Simulation summary

Compound & Space group & Case & Theory & Remark & Result & observed \\
\hline
C11b CuHf2 & - & -0.8% (001) biaxial strain & SevenNet-l3i5 (machine-learned potential) & without LO-TO splitting & top zone-centre optical mode 156 cm⁻¹ & - \\
KNiVF6 & Imma & - & PBE+U & - & a 7.244 Å; unit-cell edge length b 7.515 Å; c 10.41 Å & - \\
orthorhombic PdCoFe2 & Pmmm, No. 47 & - & PET-OMat-S (machine-learned potential) & - & wavenumber of the lowest-lying optical phonon at the Brillouin zone centre (negative if imaginary) 134.5 cm⁻¹ & - \\
trigonal ordered W0.5Mo0.5SSe & P3m1, No. 156 & - & PBE+D3(BJ) & - & volume 18.5 Å³/atom & - \\
hexagonal HgTe & P63/mmc, No. 194 & - & r²SCAN & doubtful & density of states N(E) averaged over approximately EF ± 0.2 eV 0.324 states/eV per atom & - \\
trigonal PbMgSSe & P3m1, No. 156 & - & MACE-MPA-0 (machine-learned potential) & - & wavenumber of the lowest-lying optical phonon at the Brillouin zone centre (negative if imaginary) 35.05 cm⁻¹ & - \\
erniggliite (Tl2As2SnS6) & - & - & GW (G0W0@PBE) & - & computed energy gap 1.69 eV & optical gap 1.68 eV (at an unstated temperature, by diffuse reflectance) \\
Ba2ScTaO6 & Amm2 & -0.5% uniaxial strain along [010] & PBE & - & a 8.407 Å; unit-cell edge length b 5.847 Å; c 5.890 Å; theoretical density 6.843 g/cm^3; average nearest-neighbour interatomic distance 2.166 Å; minimum distance from O to its nearest neighbors 1.962 Å & - \\
trigonal ordered Ge0.75Si0.25 & P3m1, No. 156 & - & LDA & - & formation energy from the elements 0.02 eV per atom & - \\
monoclinic Ga2AlYN4 & Cm, No. 8 & same cell size and shape as YScGa2N4 & PBE & - & computed energy gap 0.95 eV & - \\
LaHf2TaO8 & I-4 & - & SCAN & doubtful: it includes the strain energy of another functional's geometry & formation energy from the elements -3.63 eV per atom & - \\
monoclinic Co2VTiSi2 & P21/m, No. 11 & - & LDA & - & a 5.923 Å; unit-cell edge length b 3.583 Å; c 6.725 Å; theoretical density 6.351 g/cm^3; average nearest-neighbour interatomic distance 2.322 Å; β (conventional cell) 90.76 ° & - \\